According to GLLB-SC, KSrCO3F [#187] (+2% equibiaxial strain in (0001)) (remark: doubtful) has a hole eff. mass (directional harmonic avg.) of 3.261 m_e.
At the DFT-PBE level, SrPbBi4O8 [#38] shows a conduction-band effective mass of 0.54 m_e.
At the DFT-PBEsol level, Ni2GaSb [Pmn21] (+2.4% biaxial strain in the (001) plane) shows a cell length a of 3.756 Å, a lattice parameter b of 5.635 Å, a cell length c of 5.599 Å, a D_calc of 8.655 g/cc, a nearest-neighbor distance averaged over all atoms of 2.445 Å and a distance from antimony to the closest atom in its first coordination shell of 2.504 Å.
At the DFT (LDA) level, CoIrNiSi6 [#156] shows a mean density of states in a window of roughly ±0.2 eV centred on EF of 0.239 states/eV per atom.
According to rev-vdW-DF2, Ge2SbGaTe5 [#156] (+1% equibiaxial strain in (0001)) has an out-of-plane strain normal to (0001) of -1.194 %.
At the WC level, NaLiS2 [P63/mmc] (-3% biaxial strain in the (0001) plane) shows a hole eff. mass (directional harmonic avg.) of 0.650 m_e, an energy difference ΔE with respect to the unstrained lattice of 8.595 meV per atom and an average of the two in-plane principal stresses (tension taken as positive) of -2.479 GPa.
According to DFT-PBE, SrCaRu2O6 [#121] has a mean density of states in a window of roughly ±0.2 eV centred on EF of 0.461 states/eV per atom, a near-EF spin polarization of -45.56 % and a max. atomic spin moment ms of 1.333 Bohr magnetons.
According to DFT-PBE, AgCuCl2 [#166] (under 4 GPa) has a volume of 18 Å³/atom.
According to PBE+D3, LiBaCl3 [Pm-3m] has a Poisson's ratio (Voigt–Reuss–Hill average) of 0.252, a polycrystalline P-wave velocity of 4.139 km s⁻¹, an isotropic aggregate VS of 2.383 km s⁻¹ and a ΘD (elastic) of 276.4 K.
At the DFT-PBEsol level, copper(I) chloride (CuCl) [#141] (uniaxial [100] strain of +0.8%) shows a volume of 20 Å³/atom. Experimentally, unstrained CuCl (P63mc) has a volume of 21.25 Å³/atom (diffraction).
According to HSEsol, ordered Mg0.5Zn0.5O [#166] (uniaxial [0001] strain of -1%) has a calculated minimum direct band gap of 4.069 eV. Experimentally, Mg0.5Zn0.5O (alloy, P63mc) has a band gap of 4.5 eV (film).
According to DFT-PBE, In3Ag5O4 [Cmmm] has a D_calc of 7.425 g/cc, a nearest-neighbor distance averaged over all atoms of 2.348 Å, a cell length a of 6.425 Å, a lattice parameter b of 7.763 Å, a cell length c of 8.500 Å and an average distance from the Ag site to its first coordination shell of 2.558 Å.
At the DFT-PBEsol level, Zn3SeTe2 [#164] shows a mean density of states in a window of roughly ±0.2 eV centred on EF of 0.417 states/eV per atom.
According to DFT-PBEsol, ScCu2GaO4 [#164] has a conduction-band effective mass of 0.46 m_e.
At the DFT-PBEsol level, Pb2SbVO6 [Pmm2] shows a cell length a of 4.049 Å, a lattice parameter b of 7.983 Å, a cell length c of 4.093 Å, a D_calc of 8.574 g/cc, a nearest-neighbor distance averaged over all atoms of 2.038 Å and a distance from oxygen to the closest atom in its first coordination shell of 1.761 Å.
According to PBE+D3(BJ), Li4BaN2 [#141] (+1% equibiaxial strain in (110)) has a conduction-band effective mass of 0.29 m_e.
According to SCAN, LaNi2Si2 [#139] has a mean density of states in a window of roughly ±0.2 eV centred on EF of 0.737 states/eV per atom.
At the PET-OMat-S (machine-learned potential) level, body-centered cubic lead shows a volume of 32 Å³/atom. Experiment gives Pb (Fm-3m) a volume of 30.33 Å³/atom (diffraction).
At the DFT-PBEsol level, CrReO6 [#99] shows a mean density of states in a window of roughly ±0.2 eV centred on EF of 0.274 states/eV per atom.
At the MS2 level, ZrGeO4 [P-4m2] (remark: doubtful: it includes the strain energy of another functional's geometry) shows an E_f of -2.5 eV atom⁻¹.
At the DFT-PBE level, Fe [Fm-3m] (spins ferromagnetic) (remark: doubtful) shows a total magnetic moment per atom of 1.1 Bohr magnetons per atom. In the lab, Fe (α, bcc) shows a saturation moment per atom of 2.2 μB (low temperature).
At the DFT-PBE level, ordered Hf0.375Ti0.625N [#47] shows a maximum distance from Hf to its first-shell neighbors of 2.225 Å.
At the DFT-PBEsol level, bismuth oxyselenide (Bi2O2Se) [#139] (+0.8% equibiaxial strain in (001)) shows an energy difference ΔE with respect to the unstrained lattice of 1.312 meV per atom and an average of the two in-plane principal stresses (tension taken as positive) of 1.600 GPa.
At the PBE+D3(BJ) level, P2Se3 [P21/c] shows a D_calc of 4.254 g/cc, a nearest-neighbor distance averaged over all atoms of 2.307 Å, a cell length a of 4.187 Å, a lattice parameter b of 9.679 Å, a cell length c of 12.22 Å and an angle between the a and c axes of the conventional cell of 109.5 °.
At the Stillinger-Weber (force field) level, Cd6S3Se2Te [#157] (+3% axial strain along [1-100] at fixed cross-section) shows an energy difference ΔE with respect to the unstrained lattice of 7.394 meV per atom and a uniaxial stress σ (positive in tension) of 2.846 GPa.
According to PBE+D3(BJ), InGaS2 [P63mc] has a volume of 24 Å³/atom.
At the DFT-PBEsol level, Sn2PbSi5 [P-42m] (remark: without LO-TO splitting) shows an ω_max(Γ) of 421 1/cm.
According to PET-OMat-S (machine-learned potential), a freestanding sheet of ordered MoS1.5Se0.5 has an E_f of -0.8 eV atom⁻¹.
At the PET-OMat-S (machine-learned potential) level, AsSbSeTe2 [#8] (remark: doubtful: it relaxed to a cell whose proportions differ from the given one's by over 8%) shows a bulk elastic modulus of 22 GPa.
According to DFT-r2SCAN, HfWO5 [#107] (remark: doubtful: it includes the strain energy of another functional's geometry) has an E_f of -2.7 eV atom⁻¹.
According to PET-OMAD-S+D3(BJ) (machine-learned potential), ScGaP2 [P3m1] has an E_f of -0.6 eV atom⁻¹.
According to CHGNet 0.3.0 (machine-learned potential), L12 TaIr3 (+2.25% biaxial strain in (001), no Poisson relaxation) has an energy difference ΔE with respect to the unstrained lattice of 24.50 meV per atom and an average of the two in-plane principal stresses (tension taken as positive) of 11.67 GPa.